hexagonal PbNb₂C (space group P6₃/mmc, hexagonal) by GGA-PBEsol → V/N 16.1 Å3/atom
L12 Ir₃Ti (space group Pm-3m, cubic), at a pressure of 2 GPa by PET-OMAD-S (machine-learned potential) → V/N 14.0 Å3/atom [expt.: Ir3Ti (Pm-3m) at ambient pressure: volume 14.36 Å³/atom (diffraction)]
Cd3Zn4S6Se (space group R3m) by optPBE-vdW → V/N 23.4 Å3/atom
TiCrN2 (space group P4/mmm) by GGA-PBEsol → V/N 8.9 Å3/atom
monoclinic Y₄Te₃SeS₃ (space group C2, monoclinic) by PET-OMAD-S+D3(BJ) (machine-learned potential) → V/N 26.1 Å3/atom
rhombohedral HfScYMgO₆ (space group R3, rhombohedral) by SevenNet-0 (machine-learned potential) → V/N 12.5 Å3/atom
tetragonal GaW₂ (space group I4/mcm, tetragonal) by GGA-PBEsol → V/N 15.1 Å3/atom
rhombohedral AlPdCaGe (space group R3m, rhombohedral) by r²SCAN → V/N 20.8 Å3/atom
orthorhombic Ru₅Ta₂W (space group Fmm2, orthorhombic) by r²SCAN → V/N 14.9 Å3/atom
tetragonal AlIr₂ZrY (space group I-4m2, tetragonal), uniaxial [001] strain of +2.4% by HSEsol+SOC → V/N 19.4 Å3/atom
monoclinic CdRuSr₂O₆ (space group C2/m, monoclinic) by MACE-MPA-0 (machine-learned potential) → V/N 14.0 Å3/atom
trigonal Hg₄SiGe₃Te₄ (space group P3m1, trigonal), under biaxial strain of -1.5% in the (0001) plane by r²SCAN+SOC → V/N 27.1 Å3/atom
GaAl3As2Bi2 (space group Cm) by vdW-DF2 → V/N 30.4 Å3/atom
tetragonal AlGa₂ZnCa (space group I-4m2, tetragonal), under biaxial strain of -1.5% in the (001) plane by HSE06 → V/N 19.1 Å3/atom
rhombohedral ordered Cd₀.₈Hg₀.₂Te (space group R3m, rhombohedral) by GGA-PBEsol → V/N 34.2 Å3/atom
monoclinic ZnMgNa₂Cs₂O₄ (space group C2, monoclinic) by LDA → V/N 15.9 Å3/atom
PdPt3Zn4 (space group P4/mmm) by GGA-PBEsol → V/N 13.9 Å3/atom
Sr2RuAgN (space group P4/mmm) by mBEEF → V/N 22.7 Å3/atom
orthorhombic ordered In₀.₂₅Al₀.₇₅P (space group Pmm2, orthorhombic) by GFN1-xTB (tight binding) → V/N 22.7 Å3/atom
Hf2AgIn (space group P4/mmm) by r²SCAN → V/N 20.3 Å3/atom
corundum vanadium trioxide (space group R-3c, rhombohedral), under biaxial strain of -2% in the (10-10) plane by r²SCAN (remark: doubtful) → V/N 9.9 Å3/atom [expt.: unstrained V2O3 (R-3c): volume 9.91 Å³/atom (diffraction)]
monoclinic ordered Na₀.₇₅Li₁.₂₅S (space group Pm, monoclinic) by r²SCAN+D3(BJ)-ATM → V/N 17.4 Å3/atom
zinc-blende indium mononitride, under biaxial strain of -1.6% in the (001) plane by GFN1-xTB (tight binding) → V/N 17.2 Å3/atom [expt.: unstrained InN (P63mc): volume 15.39 Å³/atom (diffraction)]
monoclinic Pt₂ZnSi₂ (space group C2/m, monoclinic) by PET-OMat-S (machine-learned potential) → V/N 16.4 Å3/atom
trigonal Sn₂HfSr₂BaO₉ (space group P3m1, trigonal) by GGA-PBEsol → V/N 13.7 Å3/atom
tetragonal CuCo₂MnN (space group P4/mmm, tetragonal) by optPBE-vdW → V/N 10.8 Å3/atom
monoclinic PbSrBa₂S₄ (space group P2/m, monoclinic) by MS2 → V/N 29.9 Å3/atom
rhombohedral ZrNaS₂ (space group R-3m, rhombohedral) by PET-MAD-S 1.6 (machine-learned potential) → V/N 19.8 Å3/atom
tetragonal Al₂CuMo (space group P4/mmm, tetragonal) by OFR2 → V/N 13.8 Å3/atom
rhombohedral InAu₃Sc₄ (space group R-3m, rhombohedral) by r²SCAN+SOC → V/N 20.0 Å3/atom
trigonal Cu₃RbSSe (space group P3m1, trigonal) by GGA-PBEsol → V/N 25.2 Å3/atom
tetragonal In₃Ru (space group P4₂/mnm, tetragonal) by HSE06 → V/N 22.3 Å3/atom